At the r²SCAN+rVV10 level, B₇O₂N₅F₂ (P2₁, No. 4) shows a mass per unit volume of 2.18 g/cc and a crystal binding energy relative to isolated atoms of 6.62 eV/atom. At the r²SCAN+U with independent particles and r²SCAN+U's gap, at long wavelengths level, Tl₂Ba₅Mn₅S₁₂O₄₈ (P2, No. 3) (gap: own, wavelength: 589, thickness: 500) shows an index of refraction n(λ → ∞) at the independent-particle level of 1.71 and a long-wavelength birefringence in the independent-particle approximation of 0.026. According to r2SCAN meta-GGA, Sm2MnRhO6 (P21/c) has a B0 of 182 GPa. At the r2SCAN meta-GGA level, InTi₂B₂ (P6̄m2, No. 187) shows a magnetic moment of 0.00 Bohr magnetons per atom. According to r2SCAN meta-GGA, the (120) surface of NaNbO3 (Pnma) has an ionisation energy of 7.11 eV. At the r²SCAN+U+rVV10 level, Cu₂B₂O₅ (P1̄, No. 2) shows a calculated bandgap energy of 2.05 eV. At the r2SCAN meta-GGA level, the (100) face of Pb₂₆BaSe₂₇ (Fm3̄m, No. 225) shows a specific surface energy of 0.22 J m⁻². At the r²SCAN+rVV10 level, La5Sb4Te3 (I4/mmm) shows an atomic volume of 33.2 Å3/atom. According to r2SCAN meta-GGA, ZnCdCu₄Ge₂O₈ (P2, No. 3) (remark: no self-trapped carrier was found) has an energy gain on self-trapping of an excess electron of 0.00 eV. According to r2SCAN meta-GGA, MnNa₃O₄ (Pmn2₁, No. 31) (remark: the magnetic order is undecided) has a max. atomic moment of 1.48 Bohr magnetons, a μ_0M_s of 0.20 T and an E(lowest non-FM order) − E(FM) of 0.0 meV per magnetic atom. According to r²SCANh, Ni₂CaBaLi₃K₃Cs₂As₄S₄ (P1̄, No. 2) has a calculated bandgap energy of 1.43 eV. According to r²SCAN+U, LiMn4(PO4)3 (Pnma) has an atomic volume of 11.5 Å3/atom. According to HSE06 hybrid DFT, MoO₃ (Pnma, No. 62) has a calculated direct gap Eg^dir of 4.47 eV, a mass per unit volume of 4.09 g/cc and a formation energy with respect to competing phases of 25 meV atom⁻¹. Measurements on it find a density of 4.69 g/cm³ (298 K). Measurements on MoO3 (orthorhombic alpha-MoO3, Pnma) find a smallest direct gap of 3.2 eV (nanostructure, diffuse reflectance spectroscopy). At the r²SCAN+D4 level, AsSeS (C2) shows a calculated direct gap Eg^dir of 1.82 eV. According to r2SCAN meta-GGA, ZrAgIn (Pnma) has an E_f of -0.17 eV/atom. According to r2SCAN meta-GGA, ScGeSe (P4/nmm, No. 129) has an E_f of -1.17 eV/atom. At the r²SCAN+D4 level, Li₂Bi₂GaO₁₀H₅ (P1, No. 1) shows an E_f of -1.34 eV/atom. According to r²SCAN+rVV10, In₆Rh₅Li (Pmmn, No. 59) has an E_f of -0.51 eV/atom. According to r2SCAN meta-GGA, the (021) surface of HfGeSi (Cmcm) has an E_vac − EF of 4.68 eV. According to r2SCAN meta-GGA, the (010) face of Ga₂ZnDy₂O₇ (Pnnm, No. 58) (on: cation) has a ΔE_ads(NH₃) at a metal/metalloid cation site of -0.78 eV. At the r²SCAN+rVV10 level, BaLa2IrPdPt (Cmcm) shows a magnetic moment of 0.00 Bohr magnetons per atom. At the r²SCAN+rVV10 level, Ga₂GeS (I4̄2d, No. 122) shows a shear modulus of elasticity of 39 GPa and a Young modulus of 97 GPa. At the r2SCAN meta-GGA level, Rb2HfF6 (C2/m) shows an E_f of -3.67 eV/atom. At the r²SCAN+rVV10 level, the (331) face of ZnMg₃Te₄ (P4̄3m, No. 215) shows a specific surface energy of 0.55 J m⁻².